According to rSCAN, a two-dimensional crystal of Ge₂PBr [Pmn2₁] (thickness of 2 layers) has an E_vac − E_VBM of 5.7 eV.

At the GGA-PBEsol level, the TiSi(110) surface [Fm3̄m] (9.0 Å thin film) (remark: doubtful: it includes the strain energy of another functional's geometry) shows a specific surface energy of 2.2 J/m^2.

According to GGA-PBE, HfZr3O8 [I-42m] (remark: doubtful) has an average distance from Hf to its 4 nearest neighbors of 2.063 Å.

According to HSEsol, the AlB₂P₃(112̄0) surface [P3m1] (3.4 Å thin film) has an electron affinity χ of 3.9 eV.

At the GGA-PBEsol level, V(O)⁰ (site 1 of 2) in SrPbGe₂O₆ [P4/mmm] (30-atom supercell) shows a mean radial displacement of the defect's first coordination shell (positive outward) of -0.004 Å and a maximum host-atom displacement Δr_max of 0.235 Å.

According to HSE, the (110) surface of SnGe [F-43m] (6.5 Å film, hydrogen-capped) has a calculated smallest direct gap of 2.015 eV.

According to MACE-MPA-0 (machine-learned potential), the ZrTaC₂(112̄0) surface [R3̄m] (9.6 Å thin film) has a specific surface energy of 3.0 J/m^2.

According to vdW-DF-C09, F substituting for O (site 2 of 2) in SrTiO3 [P4/mbm] (1 in 18) has a calculated widest band gap in the vicinity of the Fermi level of 1.979 eV and a calculated energy gap between occupied and unoccupied states of 0.000 eV. Experimentally, undoped SrTiO3 (perovskite) has a band gap of 3.2 eV (approximate value).

According to PET-OMat-S (machine-learned potential), Al(Si) (site 2 of 3) in ordered Ge₀.₇Si₀.₃ [Cm] (1 out of 9) has a substitution energy of 0.3 eV.

According to r2SCAN+D3(BJ), Cuᵢ⁰ in ordered GaTe₀.₅Se₀.₅ [P6₃mc] (72-atom supercell, elemental reference states) (remark: doubtful) has an E_form of 1.6 eV.

At the PET-OMAD-S (machine-learned potential) level, the LaRuSi₃(100) surface [I4mm] (6.4 Å thin film) shows a specific surface energy of 1.2 J/m^2.

At the r2SCAN+D4 level, the ordered In₀.₅Ga₀.₅N(112̄0) surface [P3m1] (8.4 Å thin film) (remark: doubtful: it includes the strain energy of another functional's geometry) shows a specific surface energy of 1.6 J/m^2.

At the HSE06@PBE level, the Na₂LiF₃(101̄0) surface [P3̄m1] (11.0 Å thin film) shows an electron affinity χ of 1.3 eV.

According to r²SCAN, a (110)-oriented slab of IrAl (ca. 11 Å thick, outermost aluminum exchanged for tungsten) has a work function Φ of 5.0 eV.

According to GGA-PBEsol, O substituting for F (1-fold site) in CdTiH3F3 [Pmmm] (16.7% O) has a unit cell dimension a of 3.633 Å, a b of 3.813 Å, a c-axis lattice parameter of 8.527 Å, a mean separation between the doped site and its nearest neighbour (NN) of 1.675 Å and a relative change in mean atomic volume of -1.971 %.

At the revTPSS level, a neutral O vacancy (next to 5 Mg and 1 Zn) in Mg2ZnO3 [P21/m] (24-atom cell, from the pure elements) (remark: doubtful: it includes the strain energy of another functional's geometry) shows an E_form of 6.0 eV.

At the LDA level, a neutral Ti vacancy in HfTiO4 [P21] (24-atom cell, from the pure elements) (remark: doubtful: it includes the strain energy of another functional's geometry) shows an E_form of 15.4 eV.

At the GGA-PBE level, TaTiRu₂ [P4/mmm] shows a unit cell dimension a of 3.112 Å, a c-axis lattice parameter of 6.302 Å, a ρ of 11.72 g cm⁻³, an average nearest-neighbor distance of 2.692 Å and a min. internuclear distance of 2.677 Å.

At the LDA level, MgZnF4 [Cmmm] shows an atomic volume of 11 Å³/atom.

According to GGA-PBEsol, the α-quartz SiO₂(0001) surface (9.2 Å thin film) (remark: doubtful: it includes the strain energy of another functional's geometry) has a specific surface energy of 2.3 J/m^2. Experiment gives SiO2 (quartz, P3121) a mean surface energy of 0.78 J/m² (powder).

According to LDA, Cuᵢ⁰ in Mg₂TiGeO₆ [R3] (40-atom supercell, elemental reference states) (remark: doubtful: it includes the strain energy of another functional's geometry) has an E_form of 3.8 eV.

At the HSE06@PBE level, the Na₄SnS₄(001) surface [P4̄2₁c] (14.0 Å thin film) shows an E_vac − E_VBM of 6.6 eV.

According to PET-OMat-S (machine-learned potential), ordered In₀.₂₅Al₀.₁₂₅Ga₀.₆₂₅As [Cm] has a G_H of 32.45 GPa, a modulus of elasticity (Hill average) of 81.98 GPa, a highest Γ-point phonon frequency of the simulation cell of 333.6 1/cm, a mixing enthalpy with respect to Amm2 InGa₃As₄ and Amm2 InAl₃As₄ of 0.097 meV/atom, a Poisson's ratio (Voigt–Reuss–Hill average) of 0.263 and a theoretical Vickers hardness (H_v, empirical model) of 4.900 GPa.

At the PBE0@PBE level, N(O) (site 2 of 3) in MgSO₄ [Pnma] (dopant: N, 3.12%) shows a calculated widest band gap in the vicinity of the Fermi level of 4.312 eV, a calculated energy gap between occupied and unoccupied states of 3.617 eV, a total magnetization of the cell of 1 μB and a highest spin moment of any atom of 0.269 μB.

According to GGA-PBEsol, the ordered Ga₀.₈Al₀.₂P(100) surface [I4̄m2] (5.8 Å thin film) has an E_vac − E_VBM of 5.4 eV.

According to GGA-PBEsol, the (11-20) surface of AuAg6 [R-3] (11.4 Å film) has a work function Φ of 4.4 eV.

According to PET-OMat-S (machine-learned potential), the CrFe₂(101̄0) surface [P3̄m1] (13.7 Å thin film) has a specific surface energy of 2.9 J/m^2.

According to r²SCAN, the ordered Sc₀.₇₅Ga₀.₂₅N(100) surface [I4/mmm] (9.0 Å thin film) has a specific surface energy of 1.2 J/m^2.

According to LDA, W(Ti) (site 2 of 2) in ordered Hf₀.₄Ti₀.₆C [R3̄m] (dopant: W, 16.7%) has a DOS near E_F (about ±0.4 eV) of 0.213 states/eV per atom.

At the WC level, the TiTaSi₄(110) surface [C2/m] (3.4 Å thin film) shows a DOS near E_F (about ±0.2 eV) of 0.864 states/eV per atom.

According to MS2, the wurtzite InSb(112̄0) surface [P6₃mc] (9.4 Å thin film) has a calculated band gap of 1.1 eV. Measurements on bulk InSb (ZnS type, F-43m) find a band gap of 0.17 eV (298 K).

According to GGA-PBEsol, Li₂CaGeO₄ [I4̄2m] has an atomic volume of 11 Å³/atom. Measurements on it find a volume of 10.89 Å³/atom (diffraction).